r²SCAN+D4 run on w-BN [P63mc], O substituting for N, 1 in 18 finished: calculated widest gap in the density of states around EF = 5.603 eV, calculated gap between the highest occupied and lowest unoccupied levels = 0.000 eV [measured: undoped BN (hexagonal, P63/mmc): band gap = 5.96 eV (quasi-direct)]
hybrid DFT (HSE06) run on Mg3S2Se [#156] finished: calculated widest gap in the density of states around EF = 3.788 eV, calculated gap between the highest occupied and lowest unoccupied levels = 3.788 eV
DFT (PBE) run on CdZnW2O8 [P2] finished: calculated widest gap in the density of states around EF = 2.989 eV, calculated gap between the highest occupied and lowest unoccupied levels = 2.989 eV
DFT (r2SCAN) run on WMoSe2Te2 [#156] finished: calculated widest gap in the density of states around EF = 0.823 eV, calculated gap between the highest occupied and lowest unoccupied levels = 0.823 eV
GFN1-xTB (tight binding) run on WMoS4 [#160], vanadium on the molybdenum site, 1 out of 4 finished: calculated widest gap in the density of states around EF = 0.419 eV, calculated gap between the highest occupied and lowest unoccupied levels = 0.000 eV [measured: Mo0.5W0.5S2 (R3m): band gap = 2.2 eV (nanostructure, 1 layer, 295 K, scanning tunnelling spectroscopy)]
LAK run on In2AlP3 [#156], point defect Hf_In (site 1 of 2), 1 out of 8 (remark: doubtful: the moment doesn't fit the electron count, so bands are partly filled on this k-mesh) finished: calculated widest gap in the density of states around EF = 1.663 eV, calculated gap between the highest occupied and lowest unoccupied levels = 0.000 eV
PBEsol0 run on CuGaSiO4 [#9] finished: calculated widest gap in the density of states around EF = 2.509 eV, calculated gap between the highest occupied and lowest unoccupied levels = 2.509 eV
RPBE run on LaYNb2O8 [#5] finished: calculated widest gap in the density of states around EF = 3.666 eV, calculated gap between the highest occupied and lowest unoccupied levels = 3.666 eV
HSE03 run on MoSeTe [#187] finished: calculated widest gap in the density of states around EF = 0.609 eV, calculated gap between the highest occupied and lowest unoccupied levels = 0.609 eV
BLYP run on LiMg6GaO8 [P4/mmm], In substituting for Mg (site 2 of 3), 1 in 12 finished: calculated widest gap in the density of states around EF = 1.648 eV, calculated gap between the highest occupied and lowest unoccupied levels = 0.000 eV
DFT (LDA) run on chalcopyrite cadmium germanium diarsenide (remark: doubtful: the k-points may have missed a band edge, or a crossing of bands) finished: calculated widest gap in the density of states around EF = 0.230 eV, calculated gap between the highest occupied and lowest unoccupied levels = 0.230 eV [measured: band gap = 0.53 eV (0 K)]
HSE06@PBE run on 2H-MoS2 [P63/mmc], neutral S vacancy, 24-atom cell finished: calculated widest gap in the density of states around EF = 0.746 eV, calculated gap between the highest occupied and lowest unoccupied levels = 0.746 eV